Formula	Space group	Method	Remark	Volume [Å3/atom]	experiment
ordered In0.25Ga0.25Al0.5P0.5Sb0.5	Cm, No. 8	PET-OMat-S+D3(BJ) (machine-learned potential)	-	25.6	-
TaNb4Ru5	P4/m	r2SCAN	-	15.8	-
In2Al6As6BiSb	Cm	r2SCAN	-	26.1	-
BaCaF$_2$	R-3m, rhombohedral	PBEsol	-	25.5	-
Sc$_3$Ta$_2$NbC$_6$	C2/m, monoclinic	PBEsol	-	11.4	-
CaPt$_2$GaSi	P4/nmm, tetragonal	r2SCAN	-	17.9	-
AgRh$_3$Ni$_3$Pt$_2$	Cm, monoclinic	r2SCAN	-	13.7	-
NpO2	Fm-3m	PBEsol	-	12.6	volume 13.37 Å³/atom (diffraction)
Hf2NbCN2	I4mm	PET-OMat-S (machine-learned potential)	-	11.7	-
Sn4PtS9Se	Cm	MACE-MPA-0+D3(BJ) (machine-learned potential)	-	21.9	-
MnSbSe$_2$Br	Pnma, orthorhombic	PBEsol	not the ground state	24.3	volume 25.57 Å³/atom (diffraction)
Co4NiPtAl6	C2/m	PET-OMat-S (machine-learned potential)	-	12.3	-
BaIn$_6$Ga$_2$	P4/mmm, tetragonal	MACE-MPA-0 (machine-learned potential)	doubtful: it relaxed to a cell whose proportions differ from the given one's by over 8%	27.4	-
MnAg$_3$S$_4$	I-42m, tetragonal	SevenNet-0 (machine-learned potential)	-	22.3	-
FeNi$_5$W$_2$	I4/mmm, tetragonal	MACE-MPA-0 (machine-learned potential)	-	11.9	-
cesium dichlorobromide (CsBrCl$_2$)	P6$_3$/mmc, hexagonal	HSE06	-	52.0	-
RbLiH2Br4	I222	PBEsol+D3	-	25.4	-
Hf$_2$Pt$_2$GaBi	I-42d, tetragonal	HSE06	-	21.0	-
CsK2I3	I4/mmm	HSEsol	-	48.2	-
Rb4Al2InGa3	Cm	PBEsol	-	31.0	-
SrAgZn$_2$In	Imm2, orthorhombic	r2SCAN	-	22.7	-
A15 Ta$_3$Si	-	HSE06	-	16.6	-
Co3Cu4	R3	PBEsol	-	10.9	-
BaTiS$_4$	C2/c, monoclinic	r2SCAN	-	28.0	-
Hf$_4$TaNb$_3$N$_4$	I4mm, tetragonal	r2SCAN	-	14.1	-
HfSc$_2$Ru$_2$Ga	I4/mmm, tetragonal	r2SCAN+SOC	-	17.2	-
Ir$_8$In	I4/mmm, tetragonal	PBEsol	-	14.6	-
Nb$_2$V$_3$Al	P6$_3$/mmc, hexagonal	PBEsol	-	14.8	-
Nb3Rh	Pm-3n	BEEF-vdW	-	17.3	volume 16.73 Å³/atom (diffraction)
ZrPdPtSi$_2$	I-4m2, tetragonal	PBEsol	-	15.7	-
Co$_4$PdPt$_5$Ni$_2$	P1, triclinic	PBEsol	-	13.0	-
La$_3$GaC	C2/m, monoclinic	r2SCAN	-	26.5	-